{"formula": "GdAs", "sg": "Fm-3m", "xc": "RPBE", "Gd spin moment [μB]": 6.95}
{"formula": "chalcopyrite AgGaS₂", "xc": "rVV10", "E_form [eV atom⁻¹]": -0.53, "experiment": "formation enthalpy -302.8 kJ/mol (298 K, EMF)"}
{"formula": "CoTiO₃", "sg": "R3̄", "xc": "HSE06+D3", "remark": "D3 may have made this false", "Co spin moment [μB]": 2.59, "experiment": "ordered moment 3.08 μB (ilmenite, for Co, 1.5 K, neutron powder diffraction)"}
{"formula": "alpha-WB", "sg": "I41/amd", "xc": "r²SCAN0", "G_iso [GPa]": 248, "Young's modulus of a randomly oriented polycrystal [GPa]": 614, "Poisson's ratio of a randomly oriented polycrystal": 0.235, "elastic stiffness constant C11 [GPa]": 655, "elastic stiffness constant C12 [GPa]": 254, "elastic stiffness constant C13 [GPa]": 241, "experiment": "WB (β, orthorhombic Bf CrB-type, Cmcm): Young's modulus 608 GPa"}
{"formula": "BaCuTeF", "sg": "P4/nmm", "xc": "HSEsol", "computed Eg (direct) [eV]": 1.85, "experiment": "band gap 2.3 eV (298 K, bulk sample)"}
{"formula": "InBr₃", "sg": "C2/m", "xc": "r²SCAN+D3", "E_form [eV atom⁻¹]": -1.01, "experiment": "formation enthalpy -1.111 eV/atom (298.15 K)"}
{"formula": "cubic perovskite CsCaCl₃", "xc": "HSEsol", "E_form [eV atom⁻¹]": -2.48}
{"formula": "cubic BaZrO₃", "xc": "LAK", "cell length a [Å]": 4.240, "experiment": "a = 4.195 Å (cubic perovskite, powder, undoped, XRD Rietveld refinement)"}